r²SCAN+rVV10 run on Mg3Sb2 (P-3m1) finished: average volume per atom = 26 Å^3/atom; vs experimental value: volume 26.18 Å³/atom (diffraction)
DFT (r2SCAN) run on Nb2.25Ta0.75Sn (Pm-3n), random mixed crystal finished: average volume per atom = 19 Å^3/atom